compound & symmetry & system & theory & remark & result & measured \\
\hline
the gas-phase reaction Hf(MeCp)2Me(OMe) → Hf(MeCp)2HMe + HCHO & - & - & r2SCAN-D4//PBE0-D3(BJ) & not checked against measurements; the saddle lies below the separated products & single-step enthalpy barrier at 298 K 232.7 kJ mol⁻¹ & - \\
an isolated pair of neutral Ca and Hg atoms & - & lowest electronic state found, spin-unrestricted & scalar-relativistic r2SCAN & - & excess of α over β electrons at an interatomic distance of 1.3 Å 2; excess of α over β electrons at an interatomic distance of 1.4 Å 2; excess of α over β electrons at an interatomic distance of 1.5 Å 2; excess of α over β electrons at an interatomic distance of 1.6 Å 2; excess of α over β electrons at an interatomic distance of 1.8 Å 2; excess of α over β electrons at an interatomic distance of 2 Å 2 & - \\
amorphous mixed oxide of indium, gallium and zinc in the atomic proportions 1:1:4 & - & O atom (neighbours Zn at 1.95 Å (which has 4 O), In at 2.11 Å (5 O), In at 2.18 Å (5 O), Zn at 2.21 Å (5 O); 2.82 Å from the defect) at an O vacancy (charge +2; the missing O was bonded to 1 In and 3 Zn; nearest metals Zn at 2.4 Å, Zn at 2.4 Å, Zn at 2.4 Å, In at 2.6 Å and Zn at 3.1 Å) & r2SCAN with half a core hole & such values missed their lab check; a learned potential made the glass; includes a lasting rearrangement of the glass & oxygen K-edge absorption threshold shift ΔE relative to the same atom in the absence of the defect -0.53 eV; O K-edge absorption centroid shift relative to the same atom without the defect 0.00 eV & - \\
gas-phase ion-pair formation e⁻ + BMe2(OAc) → BMe(OAc)⁺ + CH3⁻ + e⁻ & - & - & PBE0-D3(BJ)//ωB97X-D3(BJ) & not checked against measurements & thermochemical reaction threshold ΔE(0 K) 9.99 eV & - \\
rock-salt scandium monophosphide & Fm$\bar{3}$m, #225 & - & rev-vdW-DF2 & - & V/N 18.5 A^3/atom & volume 18.74 Å³/atom (diffraction) \\
InP (F-43m) with Be on 3.7% of the In sites (7.3×10²⁰ cm⁻³) & - & periodic array of neutral dopants, at the undoped r2SCAN+rVV10 lattice, no spin-orbit coupling & LAK on r2SCAN geometries & the same calculation in HSE06 missed its lab check & optical bandgap increase with E$_{F}$ lowered rigidly in the undoped host bands to give the same hole count 0.347 eV; Drude effective mass for an equal density of holes in the rigid bands of the undoped host 0.555 m_0; unscreened plasma frequency ħω_p (rigid-band model of the undoped host, same hole density) 1.34 eV & - \\
gas-phase dissociative electron attachment e⁻ + Ta(NtBu)(NEtMe) → Ta(NEtMe) + NtBu⁻ & - & - & B2GP-PLYP-D3(BJ)//ωB97X-D3(BJ) & not checked against measurements; spin-contaminated & thermochemical reaction threshold ΔE(0 K) 6.07 eV & - \\
gaseous PtOBr & - & name: bromooxoplatinum & ωB97M-V//ωB97X-D3(BJ) & a ground state's spin is unsure; spin-contaminated & Pt 5d AO contribution to the ionized MO (vertical ionization) 38 %; Pt 6s AO contribution to the ionized MO (vertical ionization) 30 %; O 2p AO contribution to the ionized MO (vertical ionization) 26 %; RMS radius of the orbital vacated by vertical ionization 1.5 Å & - \\
amorphous InGaZnO4 & - & In atom (bonded to 5 O; 3.95 Å from the defect) at interstitial H (charge +1; as a hydroxyl; nearest metals In at 2.4 Å, In at 2.6 Å, Ga at 2.9 Å, In at 3.0 Å and Ga at 3.1 Å) & HSE06 on r2SCAN geometries & such values missed their lab check, which had only other elements; a learned potential made the glass & ¹¹⁵In C_Q -182 MHz & - \\
clean (0001) facet of Ru & - & reaction MoCl5 → MoCl4* + Cl* at a full inhibitor layer of (dimethylamino)trimethylsilane (bound by SiMe3(NMe2) → SiC5H14N* + ½ H2; 1.9 per nm²), less one molecule per cell,, 1.57 nm² cell, gas at 10 Pa & transition-state theory on optB88-vdW//r2SCAN+rVV10 & not checked against measurements; its electronic state is in doubt; other bonds change too; with estimated vibrations & log10(k_−1/s⁻¹) for the reverse step at 400 °C 7.5 & - \\
amorphous SiO$_{2}$ with 4.1×10¹⁴ OH/cm² & - & reaction O-[C4H12NSi]* + MoO2Br2 → O-MoOBr2(O[C4H12NSi])* at a full inhibitor layer of bis(dimethylamino)dimethylsilane (bound by SiMe2(NMe2)2 + H* → SiC4H12N* + C2H7N; 2.1 per nm²), less one molecule per cell,, 1.45 nm² cell & rev-vdW-DF2//r2SCAN+rVV10 & not checked against measurements; an unconfirmed saddle; one patch of a glass that a learned potential made; the reference layer relaxed to a lower form; the slab has a lower form & TS energy relative to separated reactants 1.08 eV; activation barrier from the adsorbed state 1.70 eV & - \\
amorphous In-Ga oxide (In:Ga = 3:1) & - & O atom (bonded to 4 In at 2.13 to 2.31 Å), defect-free, quenched sample 3 & r2SCAN with semicore states & such values missed their lab check; a learned potential made the glass & ¹⁷O quadrupole coupling constant (C_Q) 2.76 MHz & - \\
wurtzite polymorph of AlN & - & (0001) film at -2% biaxial strain & r2SCAN+rVV10 & not checked against measurements & ε$_{⊥}$^S (static, E ⊥ c) 7.45; static dielectric constant along c at fixed strain 8.81 & - \\
BH$_{2}$Br* → BH$_{2}$* + Br* on Mo(321) & - & - & rev-vdW-DF2 & - & B–Br distance in the transition state, breaking bond 2.42 Å; magnitude of the TS imaginary frequency with the slab atoms held fixed 94 1/cm; Q$_{ads}$^TS (Bader, net) -0.95 e; zero-point energy correction to the forward activation energy -0.02 eV & - \\
gas-phase reaction [Ga(NEtMe)]2 → 2 Ga(NEtMe) & - & - & a collision-limit estimate on r2SCAN-D4//PBE0-D3(BJ) & not checked against measurements & log10 k$_{∞}$ (s⁻¹), upper bound, 200 °C 9.8; log10 k$_{∞}$ (s⁻¹), upper bound, 300 °C 11.5; log10 k$_{∞}$ (s⁻¹), upper bound, 400 °C 12.7 & - \\
AlF$_{3}$ in its bulk form & R-3c & etch reaction AlF3(s) + 2 NH3(g) → AlF3(NH3)2(g) & HSE06-D3(BJ)//r2SCAN+rVV10 & only r2SCAN+rVV10 has a lab check's verdict & net reaction energy per atom removed 0.42 eV & - \\